DFT results

| Compound | Symmetry | Method | Remark | Result | observed |
|---|---|---|---|---|---|
| In2 Y1 Zr1 | Fm$\bar{3}$m, cubic | r²SCAN | - | calculated density 7.025 g/cm3; mean nearest-neighbour (NN) spacing 3.157 angstrom; lattice parameter along the a axis 7.290 angstrom; mean distance d$_{avg}$ of the 8 nearest atoms from the In site 3.157 angstrom | - |
| Mg1 Na2 Sn1 Te4 | I$\bar{4}$, tetragonal | GGA-PBEsol | - | calculated density 4.028 g/cm3; mean nearest-neighbour (NN) spacing 2.851 angstrom; lattice parameter along the a axis 7.432 angstrom; c lattice constant 10.44 angstrom; mean distance d$_{avg}$ of the 4 nearest atoms from the Na site 3.133 angstrom | - |
| Al1 Ga1 Te2 | Cm, monoclinic | r²SCAN+D3(BJ) | - | calculated density 4.712 g/cm3; mean nearest-neighbour (NN) spacing 2.561 angstrom; lattice parameter along the a axis 17.80 angstrom; unit-cell parameter b 4.093 angstrom; c lattice constant 10.64 angstrom; interaxial angle β in the conventional cell 106.2 deg | - |
| C2 Ru4 S1 Se1 | P$\bar{6}$m2, hexagonal | r²SCAN | - | calculated density 8.690 g/cm3; mean nearest-neighbour (NN) spacing 2.240 angstrom; lattice parameter along the a axis 3.286 angstrom; c lattice constant 11.02 angstrom; mean distance d$_{avg}$ of the 3 nearest atoms from the Ru site 2.110 angstrom | - |
| Ir1 Ni1 | Pmmn, orthorhombic | r²SCAN | - | calculated density 16.69 g/cm3; mean nearest-neighbour (NN) spacing 2.495 angstrom; lattice parameter along the a axis 2.670 angstrom; unit-cell parameter b 3.674 angstrom; c lattice constant 5.089 angstrom; mean distance d$_{avg}$ of the 12 nearest atoms from the Ni site 2.597 angstrom | - |
| Ca4 Cl1 Sb1 Te2 | I4/mmm, tetragonal | HSE | - | calculated density 3.787 g/cm3; mean nearest-neighbour (NN) spacing 3.110 angstrom; lattice parameter along the a axis 6.269 angstrom; c lattice constant 12.78 angstrom; mean distance d$_{avg}$ of the 6 nearest atoms from the Ca site 3.155 angstrom | - |
| Ag1 Cd1 Na1 O4 Sn1 | I$\bar{4}$, tetragonal | r²SCAN | - | calculated density 5.506 g/cm3; mean nearest-neighbour (NN) spacing 2.081 angstrom; lattice parameter along the a axis 4.923 angstrom; c lattice constant 10.60 angstrom; mean distance d$_{avg}$ of the 4 nearest atoms from the Sn site 1.966 angstrom | - |
| Ba1 Mg1 Te2 | Cmcm, orthorhombic | HSE | - | calculated density 4.702 g/cm3; mean nearest-neighbour (NN) spacing 2.952 angstrom; lattice parameter along the a axis 4.620 angstrom; unit-cell parameter b 15.69 angstrom; c lattice constant 8.125 angstrom; mean distance d$_{avg}$ of the 2 nearest atoms from the Te site 2.770 angstrom | - |
| Cr1 Nb3 Ru4 | Im$\bar{3}$m, cubic | GGA-PBEsol | - | calculated density 10.22 g/cm3; mean nearest-neighbour (NN) spacing 2.686 angstrom; lattice parameter along the a axis 6.204 angstrom; mean distance d$_{avg}$ of the 8 nearest atoms from the Nb site 2.686 angstrom | - |
| LiAl2 | Fm-3m | r²SCAN | - | calculated density 1.928 g/cm3; mean nearest-neighbour (NN) spacing 2.573 angstrom; lattice parameter along the a axis 5.942 angstrom; mean distance d$_{avg}$ of the 8 nearest atoms from the Li site 2.573 angstrom | - |
| Fe2CoMn3 | P2/m | r²SCAN | not the ground state; doubtful | calculated density 9.150 g/cm3; mean nearest-neighbour (NN) spacing 2.417 angstrom; lattice parameter along the a axis 4.221 angstrom; unit-cell parameter b 2.423 angstrom; c lattice constant 5.951 angstrom; interaxial angle β in the conventional cell 90.40 deg | - |
| TiGe3O8 | C2/m | r²SCAN | - | calculated density 5.679 g/cm3; mean nearest-neighbour (NN) spacing 1.888 angstrom; lattice parameter along the a axis 8.905 angstrom; unit-cell parameter b 5.801 angstrom; c lattice constant 4.458 angstrom; interaxial angle β in the conventional cell 90.23 deg | - |
| Ge1 S2 Zn1 | P3m1, trigonal | r²SCAN+rVV10 | - | calculated density 4.132 g/cm3; mean nearest-neighbour (NN) spacing 2.381 angstrom; lattice parameter along the a axis 3.777 angstrom; c lattice constant 6.573 angstrom; S-site bond distance averaged over the first neighbor shell 2.412 angstrom | - |
| Ag3 Na1 S4 Zr1 | P$\bar{4}$3m, cubic | r²SCAN | - | calculated density 4.119 g/cm3; mean nearest-neighbour (NN) spacing 2.532 angstrom; lattice parameter along the a axis 6.111 angstrom; mean distance d$_{avg}$ of the 5 nearest atoms from the S site 2.609 angstrom | - |
| Ca3 Ga4 O10 Pb1 | P1, triclinic | GGA-PBEsol | - | calculated density 5.694 g/cm3; mean nearest-neighbour (NN) spacing 1.986 angstrom; lattice parameter along the a axis 5.425 angstrom; unit-cell parameter b 5.623 angstrom; c lattice constant 8.262 angstrom; average bond length from Ca to its 7 closest atoms 2.440 angstrom | - |
| Cl3 Na1 Zn1 | Cmc2$_{1}$, orthorhombic | rVV10 | - | calculated density 2.636 g/cm3; mean nearest-neighbour (NN) spacing 2.373 angstrom; lattice parameter along the a axis 3.860 angstrom; unit-cell parameter b 19.66 angstrom; c lattice constant 6.465 angstrom; mean distance d$_{avg}$ of the 5 nearest atoms from the Na site 2.740 angstrom | - |
| Zr2N2S | I4/mmm | r²SCAN | - | calculated density 3.912 g/cm3; mean nearest-neighbour (NN) spacing 2.207 angstrom; lattice parameter along the a axis 4.000 angstrom; c lattice constant 12.87 angstrom; mean distance d$_{avg}$ of the 5 nearest atoms from the Zr site 2.207 angstrom | - |
| Hf1 N6 Ta2 Ti3 | P$\bar{6}$m2, hexagonal | r²SCAN | - | calculated density 10.40 g/cm3; mean nearest-neighbour (NN) spacing 2.161 angstrom; lattice parameter along the a axis 2.974 angstrom; c lattice constant 16.01 angstrom; mean distance d$_{avg}$ of the 6 nearest atoms from the Ti site 2.148 angstrom | - |
| Cu3 S2 Tl1 | C2/m, monoclinic | r²SCAN | - | calculated density 7.065 g/cm3; mean nearest-neighbour (NN) spacing 2.423 angstrom; lattice parameter along the a axis 14.43 angstrom; unit-cell parameter b 3.809 angstrom; c lattice constant 8.418 angstrom; interaxial angle β in the conventional cell 111.0 deg | a = 14.63, b = 3.863, c = 8.298 Å (experimental cell quoted from ICSD 23290, on the paper's own axes) |
| O9 Sr3 W2 | R$\bar{3}$m, rhombohedral | r²SCAN | - | calculated density 7.154 g/cm3; mean nearest-neighbour (NN) spacing 2.046 angstrom; lattice parameter along the a axis 5.557 angstrom; c lattice constant 20.17 angstrom; average bond length from Sr to its 12 closest atoms 2.778 angstrom | - |
| LiZrIrSi | F-43m | r²SCAN | - | calculated density 8.948 g/cm3; mean nearest-neighbour (NN) spacing 2.677 angstrom; lattice parameter along the a axis 6.183 angstrom; mean distance d$_{avg}$ of the 8 nearest atoms from the Si site 2.677 angstrom | - |
| Cd1 N1 Sc3 | Pm$\bar{3}$m, cubic | r²SCAN | - | calculated density 4.909 g/cm3; mean nearest-neighbour (NN) spacing 2.412 angstrom; lattice parameter along the a axis 4.454 angstrom; mean distance d$_{avg}$ of the 12 nearest atoms from the Cd site 3.150 angstrom | - |
| Ca2 Ge1 O6 Si1 | Pmc2$_{1}$, orthorhombic | GGA-PBEsol | - | calculated density 3.581 g/cm3; mean nearest-neighbour (NN) spacing 1.833 angstrom; lattice parameter along the a axis 3.697 angstrom; unit-cell parameter b 5.425 angstrom; c lattice constant 12.80 angstrom; Ca-site bond distance averaged over the first neighbor shell 2.539 angstrom | - |
| Ba1 N1 O1 Y1 | P4/mmm, tetragonal | HSE | - | calculated density 5.932 g/cm3; mean nearest-neighbour (NN) spacing 2.556 angstrom; lattice parameter along the a axis 3.615 angstrom; c lattice constant 5.489 angstrom; mean distance d$_{avg}$ of the 6 nearest atoms from the Ba site 2.619 angstrom | - |